How well do first-principles methods describe Na2Zn2O3 (P21/c)?

Volume: calculated: HSE 12.85 Å³/atom; r²SCAN 12.69 Å³/atom; GGA-PBE 13.29 Å³/atom; the RPA on the volume (on PBEsol's orbitals) 12.96 Å³/atom; CHGNet 0.3.0 (machine-learned potential) 13.36 Å³/atom; GGA-PBEsol 12.77 Å³/atom | experiment: 12.91 Å³/atom (diffraction)